First-principles data

crystal & space group & system & functional & remark & result & experimental value \\
\hline
Al6Fe3Ti2Hf & Imm2 & - & LAK & doubtful: it includes the strain energy of another functional's geometry & formation energy from the elements -0.12 eV/atom & - \\
GaCoRuTi & F-43m & - & hybrid DFT (HSE06) & - & average volume per atom 12.9 Å³ per atom & - \\
TiHf2Hg & P4/mmm & on the lattice of MgHf2Ti & DFT (r2SCAN) & - & calculated bandgap 0.00 eV & - \\
GaAlSe5 & I-4 & - & LDA+SOC & doubtful & me* 0.20 m₀ & - \\
Hg2Cd2SeS2Te & Pm & +2% uniaxial strain along [010] & SG4 & - & ΔE vs. the undeformed cell 1.377 meV per atom; uniaxial stress (tension positive) 0.819 GPa & - \\
MgPt5 & Cmmm & +1.5% uniaxial strain along [100], other dimensions held & PET-OMAD-S (machine-learned potential) & without LO-TO splitting & maximum zone-center phonon frequency (no LO-TO splitting) 284 cm-1 & - \\
La2AgC3O9F & P-6m2 & - & r2SCAN+D3(BJ) & - & calculated minimum direct band gap 3.598 eV & - \\
Al3Ga2As3Sb2 & Imm2 & - & DFT (r2SCAN) & - & formation energy from the elements -0.40 eV/atom & - \\
InAl2P3 & P6322 & - & vdW-DF3-opt2 & - & DOS within ~0.4 eV of EF 0.323 states/eV per atom; excess enthalpy over a mechanical mixture of P63/mmc AlP and P63/mmc InP 80.15 meV per atom & - \\
AlGaIn2P4 & Pm & -3% uniaxial strain along [010] & PET-OMAD-S (machine-learned potential) & without LO-TO splitting & maximum zone-center phonon frequency (no LO-TO splitting) 415 cm-1 & - \\
MoWTi6C4 & R3m & - & hybrid DFT (HSE06) & - & average volume per atom 12.6 Å³ per atom & - \\
CsAgC2 & P4/mmm & - & DD-r2SCANH & - & calculated bandgap 4.68 eV & - \\
wurtzite MgO & P63mc & - & DFT (PBEsol) & - & isotropic average of the lattice thermal conductivity tensor at room temperature 96.50 W m⁻¹ K⁻¹; κ_lat ⊥ c at room temperature 88.12 W m⁻¹ K⁻¹; c-axis κ_lat at room temperature 113.2 W m⁻¹ K⁻¹; mean κ_lat of the monoisotopic crystal at room temperature 106.1 W m⁻¹ K⁻¹ & MgO (Fm-3m): thermal conductivity 40 W/(m K) (ceramic, 298 K, approximate typical value, dense, fine-grained), thermal conductivity 52 W/(m K) (300 K, handbook value), thermal conductivity 37.7 W/(m K) (298 K) \\
Al3PAs2 & I-4m2 & - & DFT (PBEsol) & - & polycrystalline transverse sound velocity 3.565 km/s; elastic-constant Debye temperature TD 421.4 K & - \\
ZnSr3 & P4/mmm & - & hybrid DFT (HSE06) & - & DOS within ~0.4 eV of EF 0.858 states/eV per atom & - \\
Pb4SnSeTe4 & C2/m & -1% uniaxial strain along [001] & SG4 & - & average volume per atom 31.5 Å³ per atom & - \\
ZnCu2GeTe2Se2 & P1 & - & hybrid DFT (HSE06) & - & formation energy from the elements -0.39 eV/atom & - \\
AlIn3PSb3 & Amm2 & - & PET-MAD-S 1.6 (machine-learned potential) & - & formation energy from the elements -0.25 eV/atom & - \\
Fe9Ge & C2/m & - & DFT (PBEsol) & - & formation energy from the elements -0.06 eV/atom & - \\
AgCuAl & I4mm & - & PET-OMAD-S (machine-learned potential) & - & softest optical mode frequency at q = 0 (negative if unstable) 145.0 cm-1 & - \\
Ru4Sr2Ge2AsP & Amm2 & -2% biaxial strain in the (100) plane & DFT (PBEsol) & - & softest optical mode frequency at q = 0 (negative if unstable) 115.0 cm-1 & - \\
GaCd2LiO4 & I-42m & - & DFT (PBEsol) & - & elastic stiffness c13 85.06 GPa; elastic stiffness c33 120.2 GPa; elastic stiffness c44 41.58 GPa; VRH Poisson's ratio 0.368; polycrystalline longitudinal sound velocity 4.662 km/s; polycrystalline transverse sound velocity 2.130 km/s & - \\
AuK2P & Cmcm & - & DFT (PBEsol) & - & bulk modulus B0 25 GPa & - \\
HgAg2GeTe4 & I-4 & +1.5% biaxial strain in the (001) plane, other dimensions held & DFT (PBEsol) & - & calculated bandgap 0.00 eV & - \\